Calculated properties

PBEsol predicts that ordered Ti0.5Hf0.5O2 [Cmmm] (+0.8% biaxial strain in the (001) plane) has a calculated direct gap Eg,dir of 2.232 eV.
revTPSS gives Fe4GeSi3 [R3] a calculated direct gap Eg,dir of 0.219 eV.
PBE+D3(BJ) gives Al4S2SeTe [P3m1] (+1% uniaxial strain along [11-20]) a calculated direct gap Eg,dir of 1.004 eV.
Measurements on unstrained W0.5Mo0.5Se2 (alloy, P63/mmc) find a smallest direct gap of 1.6 eV (80 K, reflectance). HSE06@PBE gives ordered W0.5Mo0.5Se2 [P-6m2] (on the lattice of WMoS4) a calculated direct gap Eg,dir of 1.797 eV.
HSE06@PBE predicts that Cd3S2Se2Zn [Pm] (+1.2% biaxial strain in the (001) plane) has a calculated direct gap Eg,dir of 1.759 eV.
vdW-DF-C09 gives Sc5Al3N8 [Pm] a calculated direct gap Eg,dir of 0.407 eV.
HSE06@PBE gives antifluorite lithium telluride [Fm-3m] (at 4 GPa) a calculated direct gap Eg,dir of 4.565 eV.
HSE06 gives CuInO8W2 [P2] a calculated direct gap Eg,dir of 1.573 eV.
LDA gives AlInS3 [R3c] (-1% biaxial strain in the (0001) plane) a calculated direct gap Eg,dir of 1.582 eV.
vdW-DF-C09 gives BIn2LaO6 [R32] a calculated direct gap Eg,dir of 1.067 eV.
HSE06 gives InN4ScY2 [I-4m2] a calculated direct gap Eg,dir of 1.878 eV.
PBE predicts that ordered Ge0.5Si2.5N4 [Pm] (+0.75% biaxial strain in the (001) plane) has a calculated direct gap Eg,dir of 4.011 eV.
In the lab, unstrained SiO2 (P42/mnm) shows an optical gap of 8.75 eV (single crystal, 290 K, optical absorption threshold). HSE06@PBE predicts that silica [Pccn] (+1.6% biaxial strain in the (100) plane) has a calculated direct gap Eg,dir of 7.376 eV.
When Mg0.25Zn0.75S (alloy, P63mc) is measured, the band gap is 3.95 eV (film, 300 K, optical transmission). HSE06@PBE predicts that ordered Mg0.25Zn0.75S [P3m1] has a calculated direct gap Eg,dir of 3.292 eV.
LDA predicts that ordered Ge0.25Si0.75 [P3m1] (+2% biaxial strain in the (10-10) plane) (remark: doubtful: the gap is so narrow that the bands may be crossed or inverted) has a calculated direct gap Eg,dir of 0.532 eV.
RPBE gives a freestanding sheet of bismuth oxyiodide (+2% uniaxial strain along a shortest lattice vector) a calculated direct gap Eg,dir of 2.002 eV.